{"formula": "Gd2Ir2O7", "sg": "Fd-3m", "xc": "HSE12", "highest spin moment of any atom [Bohr magnetons]": 6.924}
{"formula": "NiNaO6I", "sg": "P312", "case": "(11-20) surface, 9.9-Å-thick slab", "xc": "r²SCAN", "highest spin moment of any atom [Bohr magnetons]": 0.873}
{"formula": "NbCoSr2O6", "sg": "Fm-3m", "case": "La replacing Sr, sublattice concentration 1/8", "xc": "sX-LDA", "highest spin moment of any atom [Bohr magnetons]": 3.282}
{"formula": "CoNa4O4", "sg": "P-1", "xc": "SCAN+rVV10", "remark": "not the ground state", "highest spin moment of any atom [Bohr magnetons]": 3.141}
{"formula": "triclinic copper tungstate", "xc": "AM05", "remark": "not the ground state; doubtful", "highest spin moment of any atom [Bohr magnetons]": 0.067, "measured": "ordered moment 0.67 μB (for Cu)"}
{"formula": "NdP5", "sg": "P2_1/m", "case": "(001) surface, 5.2-Å-thick slab", "xc": "PBEsol+SOC", "highest spin moment of any atom [Bohr magnetons]": 2.963, "largest orbital moment magnitude on any atom [Bohr magnetons]": 2.021}
{"formula": "GaIrMn2", "sg": "P4/mmm", "xc": "BLYP", "remark": "not the ground state", "highest spin moment of any atom [Bohr magnetons]": 2.498}
{"formula": "Sn4Cu3CaO12", "sg": "Im-3", "xc": "r2SCAN+D3(BJ)-ATM", "highest spin moment of any atom [Bohr magnetons]": 0.675}
{"formula": "nickel tungstate", "sg": "P2_1/c", "case": "(001) surface, 5.0-Å-thick slab", "xc": "PBEsol", "highest spin moment of any atom [Bohr magnetons]": 1.491}
{"formula": "CuWO3F2", "sg": "P21/m", "xc": "r2SCAN+rVV10", "highest spin moment of any atom [Bohr magnetons]": 0.757}
{"formula": "Fe2CaBa3O9", "sg": "P-3m1", "case": "Al replacing Fe, sublattice concentration 1/4", "xc": "HSE06", "highest spin moment of any atom [Bohr magnetons]": 2.827}
{"formula": "ReNaF6", "sg": "Fm-3m", "case": "(001) surface, 12.6-Å-thick slab", "xc": "HSE06", "highest spin moment of any atom [Bohr magnetons]": 1.139}
{"formula": "K4H3F", "sg": "I4/mmm", "case": "neutral K vacancy (next to 2 F and 4 H), 32-atom host supercell", "xc": "r²SCAN", "highest spin moment of any atom [Bohr magnetons]": 0.089}
{"formula": "FePtCu", "sg": "Imm2", "case": "(100) surface, 4.0 Å film", "xc": "PBEsol", "remark": "doubtful: the result may have an error that comes from the set-up or the analysis", "highest spin moment of any atom [Bohr magnetons]": 3.083}
{"formula": "K2VBr6", "sg": "Fm-3m", "case": "(111) surface, 11.7 Å film", "xc": "HISS", "highest spin moment of any atom [Bohr magnetons]": 1.104}
{"formula": "V2CaO5", "sg": "Pmmn", "xc": "r²SCAN", "highest spin moment of any atom [Bohr magnetons]": 0.768}
{"formula": "Ir2MnTe6", "sg": "C2/m", "case": "(010) surface, 5.9 Å film", "xc": "HSEsol", "highest spin moment of any atom [Bohr magnetons]": 4.364}
{"formula": "MoZnF6", "sg": "C2/m", "case": "free-standing 2D crystal, thickness of 2 layers", "xc": "HSE03", "highest spin moment of any atom [Bohr magnetons]": 1.747}
{"formula": "AmI2", "sg": "P21/c", "case": "(001) surface, 15.2 Å film", "xc": "r²SCAN", "highest spin moment of any atom [Bohr magnetons]": 6.915}
{"formula": "TiNiLa2O6", "sg": "P2_1/c", "xc": "optPBE-vdW", "highest spin moment of any atom [Bohr magnetons]": 1.529, "measured": "ordered moment 2.05 μB (for Ni, 1.5 K, neutron powder diffraction)"}
{"formula": "CuBa2TeO6", "sg": "I4/mmm", "xc": "HISS", "highest spin moment of any atom [Bohr magnetons]": 0.833}
{"formula": "CaRbH6N3", "sg": "C2/c", "case": "neutral H vacancy (site 2 of 3), 44-atom host supercell", "xc": "PBEsol", "remark": "doubtful", "highest spin moment of any atom [Bohr magnetons]": 0.273}
{"formula": "MnCaCl4", "case": "free-standing 2D crystal", "xc": "PBEsol", "highest spin moment of any atom [Bohr magnetons]": 4.458}
{"formula": "MnPd2Ga", "case": "(100) film, about 8 Å thick ({110} on the underlying tetragonal axes)", "xc": "HSE06", "highest spin moment of any atom [Bohr magnetons]": 4.593}